Computed values

Ni₇Ti₅ [P3̄m1], (101̄0) face, 12.4 Å film by MEAM (force field) → surface energy 2.5 J m⁻²
GaS [Pnnm] by GGA-PBEsol → volume 22 A^3/atom; vs measured: GaS (P63/mmc): volume 21.57 Å³/atom (diffraction)
Zn₄HgSeTe₄ [Cm], (010) face, 8.6 Å film by r2SCAN meta-GGA → E_vac − E_VBM 5.5 eV
MgSO₄ [I4₁/amd], (110) face, 7.0 Å film by HSE06 hybrid DFT → theoretical electronic band gap 7.0 eV
MoV₂S₆ [C2/m], two-dimensional crystal, 1 layer by rVV10 → cleaving energy 0.5 J m⁻²
Ru₃GeSi₂ [P4/mmm], (110) face, 6.2 Å film by HSE06 hybrid DFT (remark: doubtful) → work function Φ 4.9 eV
CuBa [R3̄m], neutral Ba monovacancy (V_Ba), 28-atom cell, Ba-rich by GGA-PBEsol → formation energy 2.0 eV
SrS6 [C2/c] by PBEsol+SOC → theoretical electronic band gap 1.6 eV